CoNi2Cu (space group P2/m) | DFT (PBEsol) | cell volume per atom 10.6 Å3/atom
Na2LiF3 (space group P-3m1), +2% biaxial strain in the (0001) plane | PET-OMAD-S (machine-learned potential) | cell volume per atom 11.3 Å3/atom
umangite (Cu3Se2) | DFT (PBEsol) | cell volume per atom 16.9 Å3/atom [lab value: volume 17.54 Å³/atom (diffraction)]
alpha′-FeCo | PET-OMat-S (machine-learned potential) | cell volume per atom 11.5 Å3/atom [lab value: volume 11.66 Å³/atom (diffraction)]